- h-BN, biaxially strained by +1.2% in the (0001) plane: HSE06+BSE binding energy E_bind of the lowest momentum-direct exciton 0.792 eV, lowest bright exciton energy 5.132 eV, BSE refractive index at 589 nm 2.189 [experiment: unstrained BN (3-coordinated, P63/mmc): refractive index = 1.952 (at 589 nm, mean over crystal directions); unstrained BN (hexagonal, P63/mmc): exciton binding energy = 130 meV]
- Al3PSb2 (I-4m2, #119), biaxially strained by -0.5% in the (110) plane: vdW-DF-C09 strain energy per atom 0.366 meV atom⁻¹, mean in-plane stress (negative in compression) -0.455 GPa
- Rb4Li2BiSb (Amm2, #38), ε_[001] = +1.5%, uniaxial: HSE06 hybrid DFT a-axis length 6.520 Å, lattice parameter b 11.16 Å, c-axis length 8.986 Å, density 3.485 g/cc, average nearest-neighbor distance 3.233 Å, shortest center-to-vertex distance in the Sb coordination polyhedron 2.693 Å
- ordered LiMg0.5Hg0.5F3 (R3, #146), ε_[0001] = +1%, uniaxial: r2SCAN meta-GGA lowest zone-center optical phonon frequency (negative if imaginary) 99.82 1/cm, average high-frequency dielectric constant 2.388, directionally averaged long-wavelength refractive index 1.545, refractive index difference n_e − n_o -0.015
- AlAs, biaxially strained by -2% in the (111) plane: PBEsol+D4 (remark: without LO-TO splitting) top zone-centre optical mode 373 1/cm [experiment: unstrained AlAs (zinc blende, F-43m): highest zone-centre phonon = 363 cm⁻¹ (Raman)]
- ordered InP0.75As0.25 (P-43m, #215): r2SCANh theoretical minimum direct band gap 1.250 eV
- ordered Cd0.6Hg0.4Se0.2Te0.8 (R3m, #160): DFT (PBEsol) (remark: without LO-TO splitting) top zone-centre optical mode 178 1/cm
- Ag2ZnSiS4 (I-42m): DFT (PBEsol) (remark: doubtful) static relative permittivity 9.5
- In3Ga3AlAs7 (R3m, #160), at the lattice parameters of In3Ga3AlSb7: r2SCAN meta-GGA lowest zone-center optical phonon frequency (negative if imaginary) 28.09 1/cm
- B19 NbPt: TM E_form -0.63 eV/atom
- Ag2GaBSSe3 (P1), -1% biaxial strain in the (001) plane: DFT (PBEsol) lowest zone-center optical phonon frequency (negative if imaginary) 36.23 1/cm
- InSiTe3 (P-31m, #162), biaxially strained by +2.4% in the (0001) plane: HSE06+D3 theoretical minimum direct band gap 1.303 eV, strain energy per atom 10.56 meV atom⁻¹, mean in-plane stress (negative in compression) 2.176 GPa
- SrCo3AlGa (P6_3/mmc, #194): vdW-DF N(E) within ~0.4 eV of E_F 1.181 states/eV per atom, spin polarization near E_F -54.47 %, maximum local spin moment 0.749 Bohr magnetons
- WNi3 (Pm-3m, #221): DFT (PBEsol) elastic-constant Debye temperature T_D 342.4 K
- K2CuIrH6 (P-3m1), +0.5% biaxial strain in the (0001) plane: HSE06 hybrid DFT a-axis length 5.762 Å, c-axis length 4.993 Å, density 3.933 g/cc, average nearest-neighbor distance 1.956 Å, shortest center-to-vertex distance in the Ir coordination polyhedron 1.682 Å, first-shell Ir bond distance (max.) 1.682 Å
- Ba4Te3O (Pm-3m, #221): revPBE0 (remark: doubtful: it includes the strain energy of another functional's geometry) E_mix (ref. BaO and BaTe, both Fm-3m) 323.3 meV atom⁻¹